DFT results

| Crystal | Space group | Method | Cell volume per atom [Å³/atom] | measured |
|---|---|---|---|---|
| Y3LuNi16Cd4 | P-43m, cubic | MACE-MPA-0 (machine-learned potential) | 14.5 | - |
| Ti3Co2Zn | P4/mmm, tetragonal | r²SCAN | 13.6 | - |
| AgSi2Bi2As | Cc, monoclinic | GGA-PBEsol | 27.3 | - |
| SrPd2Si2 | I4/mmm, tetragonal | SevenNet-l3i5 (machine-learned potential) | 18.8 | - |
| Mo2WAl | P4/mmm, tetragonal | r²SCAN | 15.5 | - |
| CdHg2S3 | Cc | MACE-MPA-0+D3(BJ) (machine-learned potential) | 25.8 | - |
| Ti3Co2Al | P4/mmm, tetragonal | EAM (force field) | 15.2 | - |
| CsMgTlTe2 | C2/m | GGA-PBEsol | 39.1 | - |
| ZrNi2Si | P6_3/mmc, hexagonal | MACE-MPA-0 (machine-learned potential) | 14.0 | - |
| Ti2CuAl4 | R3m, rhombohedral | PET-MAD-S 1.6 (machine-learned potential) | 15.6 | - |
| ZrSi2O6 | C2/c | rigid-ion Morse (force field) | 12.6 | - |
| Al2TeSe4 | I4/m, tetragonal | PBEsol+D3(BJ) | 23.8 | - |
| Au2Ag3 | Fdd2, orthorhombic | PET-OMAD-S (machine-learned potential) | 16.9 | - |
| ω-Ta | P6/mmm, hexagonal | EAM (force field) | 17.4 | Ta (P-421m): volume 18.44 Å³/atom (295 K, diffraction) |
| RhPtGe | F-43m, cubic | r²SCAN | 15.9 | - |
| RuRhAlSi | F-43m | PET-MAD-S 1.6 (machine-learned potential) | 12.7 | - |